DFT results

With DSH, we obtain for Li2MgZnSb2 (P-4m2) a calculated smallest valence-to-conduction band gap at the same k-point of 1.520 eV.

Calculations on delafossite AgInO2 (R-3m) with DFT-PBEsol yield a calculated smallest valence-to-conduction band gap at the same k-point of 1.025 eV. In experiments on it, the smallest direct gap is 3.0 eV (3-layer polytype, powder, diffuse reflectance).

Calculations on B1 YN (+0.5% (001) biaxial strain) with MVS yield a calculated smallest valence-to-conduction band gap at the same k-point of 1.122 eV. In the lab, unstrained YN (Fm-3m) shows a smallest direct gap of 1.45 eV (powder, optical absorption edge).

With DFT-HSE06, we obtain for MgCdHgZnS4 (Pm) a calculated smallest valence-to-conduction band gap at the same k-point of 2.239 eV.

Calculations on CsNaHgS2 (I-4m2) with DFT-HSE06 yield a calculated smallest valence-to-conduction band gap at the same k-point of 1.821 eV.

With DFT-r2SCAN, we obtain for ordered ZnS0.4Se0.6 (Imm2) (under uniaxial strain of -1.2% in the [010] direction) a calculated smallest valence-to-conduction band gap at the same k-point of 2.126 eV. Experimentally, ZnS0.4Se0.6 (alloy, F-43m) has a band gap of 2.83 eV (film, optical transmittance).

Calculations on GaAlNP (Pmn2_1) with DFT-HSE06 yield a calculated smallest valence-to-conduction band gap at the same k-point of 0.506 eV and an orientationally averaged effective hole mass (harmonic average) of 0.352 m₀.

Calculations on ScAl2N3 (I-4m2) with DD-RSH-CAM yield a calculated smallest valence-to-conduction band gap at the same k-point of 4.291 eV.

With DFT-PBEsol, we obtain for ordered In0.125Ga0.875As (R3m) (same cell size and shape as InGa7P8) a calculated smallest valence-to-conduction band gap at the same k-point of 0.679 eV.

With DD-PBE0, we obtain for Li2ZnGeS4 (I-42m) (same cell size and shape as Li2ZnGeSe4) a calculated smallest valence-to-conduction band gap at the same k-point of 3.318 eV. As measured, unstrained Li2ZnGeS4 (β, monoclinic, Pc) has a band gap of 3.49 eV.

Calculations on P2Se (P2_1/m) (+0.75% (001) biaxial strain) with HSE06+D3(BJ) yield a calculated smallest valence-to-conduction band gap at the same k-point of 0.882 eV, a ΔE vs. the undeformed cell of 0.979 meV/atom and an average in-plane stress (σxx + σyy)/2 (tensile > 0) of 1.166 GPa.

With optB88-vdW, we obtain for BaGeS2 (Pm) a calculated smallest valence-to-conduction band gap at the same k-point of 1.179 eV.

With B3PW91, we obtain for ZrSnO4 (I-4m2) (+1.6% biaxial strain in the (001) plane) a calculated smallest valence-to-conduction band gap at the same k-point of 5.383 eV.

Calculations on NaBaOH (P4/nmm) with DFT-HSE06 yield a calculated smallest valence-to-conduction band gap at the same k-point of 3.227 eV.

Calculations on GaAl2B2Sb5 (R3m) with DFT-HSE06 yield a calculated smallest valence-to-conduction band gap at the same k-point of 0.178 eV.

Calculations on Sn2HfSiO6 (R3) with GW (G₀W₀@HSE06) yield a calculated smallest valence-to-conduction band gap at the same k-point of 5.043 eV.

With DFT-HSE06, we obtain for Ga4AlP4Sb (Imm2) a calculated smallest valence-to-conduction band gap at the same k-point of 1.431 eV.

Calculations on ZnBi2SnO6 (R3) with DFT-HSE06 yield a calculated smallest valence-to-conduction band gap at the same k-point of 4.497 eV.

With DFT-HSE06, we obtain for CuInGeS4 (I-4) a calculated smallest valence-to-conduction band gap at the same k-point of 2.411 eV.

With SCAN0, we obtain for NaCaCoH6 (F-43m) a calculated smallest valence-to-conduction band gap at the same k-point of 6.046 eV.

With DFT-HSE06, we obtain for Al2B6N5P3 (P3m1) a calculated smallest valence-to-conduction band gap at the same k-point of 1.801 eV and an orientationally averaged effective hole mass (harmonic average) of 0.358 m₀.

Calculations on Ag2TlBiCl6 (R3) (+3% biaxial strain in the (0001) plane) with DFT-HSE06 yield a calculated smallest valence-to-conduction band gap at the same k-point of 4.153 eV.

With DFT (LDA), we obtain for ordered Al0.75In0.25As (P-43m) (under 6 GPa) a calculated smallest valence-to-conduction band gap at the same k-point of 1.535 eV.

Calculations on Cd3ZnS2Te2 (P3m1) (at 3 GPa) with DFT-HSE06 yield a calculated smallest valence-to-conduction band gap at the same k-point of 1.013 eV.

With AM05, we obtain for Sr2LaAgF8 (I4/mmm) (same cell size and shape as Ca2LaAgF8) a calculated smallest valence-to-conduction band gap at the same k-point of 3.592 eV.

With HISS, we obtain for Ga3AlNAs3 (Pmm2) a calculated smallest valence-to-conduction band gap at the same k-point of 1.231 eV.

With LAK, we obtain for AgAsSe2 (R3m) a calculated smallest valence-to-conduction band gap at the same k-point of 0.901 eV. As measured, AgAsSe2 (rocksalt (B1), Fm-3m) has a band gap of 0.9 eV.

Calculations on GeSi3C3Sn (Cm) (+0.5% (010) biaxial strain) with rSCAN yield a calculated smallest valence-to-conduction band gap at the same k-point of 0.386 eV.

With HSEsol, we obtain for MgGeSnS3 (P3m1) a calculated smallest valence-to-conduction band gap at the same k-point of 0.768 eV.

With DFT-HSE06, we obtain for ZnSc2SeTe3 (P1) a calculated smallest valence-to-conduction band gap at the same k-point of 2.312 eV.

Calculations on Cd2HgZn3Se6 (P3m1) with DFT-r2SCAN yield a calculated smallest valence-to-conduction band gap at the same k-point of 0.712 eV.

Calculations on SrBePH (P3m1) (same cell size and shape as CaBePH) with r2SCAN0 yield a calculated smallest valence-to-conduction band gap at the same k-point of 4.067 eV.